{"formula": "TiV2Si2", "sg": "P4/mbm", "xc": "SOGGA11", "density of states N(E) averaged over approximately E_F ± 0.2 eV [states/eV per atom]": 0.417}
{"formula": "Li2CaAs2", "sg": "P-3m1, trigonal", "xc": "AM05", "remark": "doubtful: it includes the strain energy of another functional's geometry", "E_f [eV atom⁻¹]": -0.53}
{"formula": "SnPtPd2", "sg": "P4/mmm, tetragonal", "case": "-3% isotropic strain within the (001) plane", "xc": "DFT-PBEsol", "cell volume per atom [A^3/atom]": 15.4}
{"formula": "GaIn2NAs2", "sg": "Imm2, orthorhombic", "xc": "DFT-r2SCAN", "E_f [eV atom⁻¹]": -0.16}
{"formula": "Bi2Sn2STe4", "sg": "P-3m1, trigonal", "xc": "r2SCAN+rVV10", "average electron effective mass [m0]": 0.13}
{"formula": "AlInP2", "sg": "P3m1, trigonal", "xc": "DFT-PBEsol", "calculated bandgap energy [eV]": 1.37, "measured": "In0.5Al0.5P (zincblende random alloy, F-43m): smallest direct gap = 2.6 eV (film, low-temperature optical absorption)"}
{"formula": "Ti2TaZr", "sg": "Fm-3m, cubic", "xc": "DFT-r2SCAN", "cell volume per atom [A^3/atom]": 18.5}
{"formula": "AlCs2F5", "sg": "P4/mmm, tetragonal", "xc": "WC", "hole effective mass m_h* harmonically averaged over directions [m0]": 3.979}